First-principles data

We ran PBEsol on ScKTeSe (P1) and found that its ε∞ (isotropic average) is 7.633 and its orientationally averaged refractive index in the long-wavelength limit is 2.763.

We ran r2SCAN+D3(BJ) on WSeCl4 (P-1) and found that its heat of formation is -0.97 eV/atom.

We ran PBEsol+D3 on SBr (Aea2) (at 6 GPa) (remark: without LO-TO splitting) and found that its maximum zone-center phonon frequency (no LO-TO splitting) is 518 cm^-1.

When AuK5Sb2 (R-3m) is calculated with r2SCAN (remark: without LO-TO splitting), the maximum zone-center phonon frequency (no LO-TO splitting) is 169 cm^-1.

Experimentally, RbIO3 (Pm-3m) has a volume of 18.47 Å³/atom (diffraction). We ran r2SCAN on rubidium iodate (RbIO3) (R3m) and found that its V/N is 18.7 Å³ per atom.

Measurements on HfSiO4 (I41/amd) find a volume of 10.73 Å³/atom (diffraction). When hafnium silicate (HfSiO4) (I4_1/amd) is calculated with LDA, the V/N is 10.6 Å³ per atom.

We ran EAM (force field) on AgAl7 (Fmmm) and found that its V/N is 16.7 Å³ per atom.

When hafnium titanate (HfTiO4) (P2/c) is calculated with r2SCAN, the V/N is 12.6 Å³ per atom.

When Sn2Cd2S3Te (Amm2) is calculated with r2SCAN+rVV10 (remark: doubtful: it relaxed to a cell whose proportions differ from the given one's by over 8%; without LO-TO splitting), the maximum zone-center phonon frequency (no LO-TO splitting) is 276 cm^-1.

We ran HSE06 on AgAsO3 (C2/m) and found that its heat of formation is -0.90 eV/atom.

We ran HSE06 on InCdPTe (R3m) and found that its CBM effective mass is 0.06 m_0.

We ran PBEsol on Al3Ti4 (P6/mmm) and found that its V/N is 15.9 Å³ per atom.

We ran MS2 on HgCd3Se2Te2 (P3m1) (remark: doubtful: it includes the strain energy of another functional's geometry) and found that its heat of formation is -0.40 eV/atom.

We ran r2SCAN on Al2Ga2N3P (P3m1) ((0001) biaxial strain, ε = +0.8%) and found that its out-of-plane strain ε⊥ for the (0001) orientation is -0.433 %.

We ran r2SCAN on Al5Mn (P-62m) ((0001) plane strained biaxially by +1.5%, remaining dimensions unchanged) and found that its energy difference ΔE with respect to the unstrained lattice is 6.282 meV/atom and its average of the two in-plane principal stresses (tension taken as positive) is 4.556 GPa.

When Ba2LaTaO6 (C2/m) (-3% biaxial strain in the (001) plane) is calculated with r2SCAN, the lowest optical-branch frequency at the BZ center (negative for an imaginary mode) is 94.45 cm^-1, the ε∞ (isotropic average) is 4.353 and the orientationally averaged refractive index in the long-wavelength limit is 2.086.